compound  space group  theory  formation energy [eV per atom]  experimental value
Ni<sub>2</sub>PtCu<sub>5</sub>  #139  DFT-r2SCAN  0.0  -
K<sub>2</sub>TiTe<sub>2</sub>S  #15  r²SCAN+rVV10  -1.2  -
Hf<sub>2</sub>Au  #139  DFT-r2SCAN  -0.5  -
BaSn<sub>2</sub>Sb<sub>2</sub>  #166  r²SCAN+rVV10  -0.5  -
Na<sub>2</sub>BiAsTe<sub>4</sub>  #10  r²SCAN+rVV10  -0.5  -
Na<sub>3</sub>BP<sub>2</sub>O<sub>8</sub>  #15  DFT-r2SCAN  -2.5  -
LaGaSn  #156  DFT-r2SCAN  -0.8  -
Y2Pd4InGa3  P-4m2  DFT-r2SCAN  -0.8  -
RaMgBiH  #156  r²SCAN+rVV10  -0.8  -
CsCeTa<sub>2</sub>O<sub>7</sub>  #123  r²SCAN+U  -3.3  -
La8P4S3  C2/m  r²SCAN+rVV10  -2.0  -
Ag<sub>2</sub>Au<sub>8</sub>Si  #44  DFT-r2SCAN  0.0  -
LaCuSnSe<sub>3</sub>  #63  r²SCAN+rVV10  -1.1  -
KMn<sub>2</sub>VCl<sub>8</sub>  #12  r²SCAN+U+rVV10  -1.6  -
Mn4Rh2As3  Amm2  DFT-r2SCAN  -0.5  -
sodium magnesium fluoride (NaMgF<sub>3</sub>)  #63  DFT-r2SCAN  -3.5  NaMgF3 (Pnma): formation enthalpy = -1716 kJ/mol (298 K)
MgZr<sub>3</sub>NiIr<sub>2</sub>Al<sub>2</sub>  #38  DFT-r2SCAN  -0.8  -
Li<sub>2</sub>ScInCl<sub>6</sub>  #148  r²SCAN+rVV10  -2.0  -
Ti<sub>3</sub>MoGa<sub>4</sub>  #31  DFT-r2SCAN  -0.4  -
BaAg<sub>2</sub>Al  #166  DFT-r2SCAN  -0.3  -
Pt<sub>6</sub>Zn<sub>3</sub>Ga  #11  DFT-r2SCAN  -0.5  -
Sc<sub>4</sub>Rh<sub>2</sub>PdIn  #166  DFT-r2SCAN  -0.8  -
NdSe2  P4/nmm  DFT-r2SCAN  -1.9  -
CuMnPdO<sub>4</sub>  #74  r²SCAN+U  -1.1  -
Ta<sub>5</sub>Nb<sub>4</sub>Pd<sub>2</sub>  #12  DFT-r2SCAN  -0.1  -
LaIr2Ge2  I4/mmm  DFT-r2SCAN  -0.9  -
Pd5Bi4  C2/m  DFT-r2SCAN  -0.2  -
SrRh<sub>2</sub>SnBi  #129  DFT-r2SCAN  -0.6  -
RhPdZnIn  #47  DFT-r2SCAN  -0.5  -
KInSiS<sub>4</sub>  #63  r²SCAN+rVV10  -1.0  -
cotunnite-type lead(II) bromide  -  r²SCAN+rVV10  -1.1  formation enthalpy = -278.7 kJ/mol (orthorhombic, 298 K)
Cs<sub>3</sub>La<sub>2</sub>TbTe<sub>6</sub>  #12  r²SCAN+rVV10  -1.7  -